When In3AlP4 (P-43m) (using the AlIn3As4 cell parameters) is calculated with HSEsol, the computed band gap is 1.0 eV. Experiment gives In3AlP4 (alloy, P63mc) a band gap of 2.05 eV (nanostructure, 300 K, cathodoluminescence).